Simulation summary

DFT (PBEsol) predicts that silver indium telluride (P2_1, No. 4) has a volume of 33.2 Å³/atom. Experiment gives AgInTe2 (I-42d) a volume of 33.02 Å³/atom (diffraction).
PET-OMat-S (machine-learned potential) gives Br6LiOs (R-3m, No. 166) (at 1 GPa) a volume of 33.5 Å³/atom.
DFT (r2SCAN) predicts that Ge2Ru4Si2TiZr2 (Immm, No. 71) has a volume of 15.7 Å³/atom.
DFT (PBEsol) gives CuAlSSe (I212121) (+3% biaxial strain in the (010) plane) (remark: doubtful: it relaxed to a cell whose proportions differ from the given one's by over 8%) a volume of 20.1 Å³/atom.
PET-MAD-S 1.6 (machine-learned potential) predicts that In5AsSb4 (R3m) (+4.5% biaxial strain in the (0001) plane) has a volume of 35.7 Å³/atom.
vdW-DF2 gives As2Bi6In3Sb (C2/m, No. 12) a volume of 34.7 Å³/atom.
PBEsol+SOC predicts that MoP (P-6m2) (-1% biaxial strain in the (11-20) plane) has a volume of 14.0 Å³/atom. When unstrained MoP (P-6m2) is measured, the volume is 14.35 Å³/atom (diffraction).
DFT (PBEsol) predicts that AlCuPt2 (P2/m, No. 10) (+1% uniaxial strain along [001]) has a volume of 14.0 Å³/atom.
SG4 predicts that Al2AsGaInSb3 (Pm, No. 6) (+2% biaxial strain in the (001) plane) has a volume of 29.2 Å³/atom.
MACE-MPA-0 (machine-learned potential) gives moganite (SiO2) (C2/c) (+0.8% biaxial strain in the (010) plane) a volume of 14.0 Å³/atom. Experimentally, unstrained SiO2 (C2/c) has a volume of 12.67 Å³/atom (298 K, diffraction).
DFT (PBEsol) gives V3Si2C2N3 (R3m) a volume of 8.6 Å³/atom.
DFT (r2SCAN) gives O6ThTiZr (Cm, No. 8) (+0.8% uniaxial strain along [100]) a volume of 13.9 Å³/atom.